Calculated properties

When MoCrAt6 (R3) is calculated with r2SCAN+rVV10 fit to orders, Monte Carlo, the T_C from J_ij fitted to energies of spin configurations is 121 K. When BaCo4O8 (R-3) is calculated with r2SCAN+U, the ρ is 5.34 g/cc and the energy relative to competing phases is 133 meV/atom. We ran DFT (PBEsol) on TcMnRh2 (Pmma) and found that its ρ is 11.31 g/cc and its total DOS at the Fermi energy is 0.72 per eV per atom. We ran r2SCAN meta-GGA on KGdGeS4 (P2_1) and found that its magnetization M is 0.00 μB per atom. We ran r2SCAN meta-GGA on SrBiCo2O6 (P1) and found that its ρ is 7.48 g/cc, its energy relative to competing phases is 116 meV/atom and its cohesive energy (E_coh) is 4.65 eV atom⁻¹. We ran r2SCAN+U on CoVO3F (Pc) and found that its maximum local moment m_max is 2.57 μB, its volume magnetization μ_0M is 0.00 T and its energy gain of the FM state over the most stable alternative spin configuration is -6 meV per magnetic atom. We ran r2SCAN meta-GGA on TaSiSb (P4/nmm) and found that its enthalpy of formation is -0.32 eV atom⁻¹. We ran r2SCANh on KMoO3 (Pm-3m) and found that its magnetization M is 0.00 μB per atom. We ran DFT (PBE) on MgIn2Ga (P4/nmm) and found that its bulk modulus B_0 is 38 GPa. We ran PBE0 on Mn3CrO6 (Ia-3) and found that its calculated smallest valence-to-conduction band separation at the same k-point is 3.67 eV and its ρ is 5.06 g/cc. We ran r2SCAN+U on LuMgV2O6 (Pc) and found that its ρ is 6.44 g/cc and its energy relative to competing phases is 57 meV/atom. We ran r2SCAN meta-GGA on zavaritskite (BiOF) (P4/nmm) and found that its V/N is 14.5 Å3/atom. In experiments on it, the volume is 14.66 Å³/atom (diffraction). We ran r2SCAN meta-GGA on GdCr2Ge2 (I4/mmm) and found that its enthalpy of formation is -0.50 eV atom⁻¹. When CaPdSn (Pnma) is calculated with DFT (PBE), the ρ is 6.34 g/cc, the energy relative to competing phases is -47 meV/atom, the cohesive energy (E_coh) is 3.73 eV atom⁻¹ and the total DOS at the Fermi energy is 0.41 per eV per atom. When cubic Laves phase YbNi2 is calculated with the free ion's multiplets, the theoretical free-ion effective moment per f ion at 300 K is 4.5 μB. We ran r2SCAN+rVV10 on RbMgP (P4/nmm) and found that its V/N is 26.3 Å3/atom. When LiVNi2Sb2 (R3m) is calculated with DFT (PBEsol), the magnetization M is 0.00 μB per atom. We ran r2SCAN meta-GGA on La2CuO4 (P4/nmm) and found that its V/N is 14.0 Å3/atom. When La2CuO4 (Cmce) is measured, the volume is 13.63 Å³/atom (diffraction). We ran r2SCAN meta-GGA on Zr3MoO8 (I-42m) (non-spin-polarized) and found that its enthalpy of formation is -3.17 eV atom⁻¹. When LiLa2NTe2 (Ibam) is calculated with DFT (PBE), the magnetization M is 0.00 μB per atom. We ran r2SCAN meta-GGA on NaAlP2S6 (Fdd2) and found that its V/N is 23.6 Å3/atom. We ran r2SCAN+U on Rb2V5O10 (P1) (remark: the magnetic order is undecided) and found that its maximum local moment m_max is 1.38 μB, its volume magnetization μ_0M is 0.32 T and its energy gain of the FM state over the most stable alternative spin configuration is 0.0 meV per magnetic atom. When NaBa2Te3 (C2/m) is calculated with r2SCAN+rVV10, the V/N is 41.6 Å3/atom. We ran HSE06 hybrid DFT on Rb2LiMgCl5 (P4/mmm) and found that its calculated smallest valence-to-conduction band separation at the same k-point is 5.56 eV.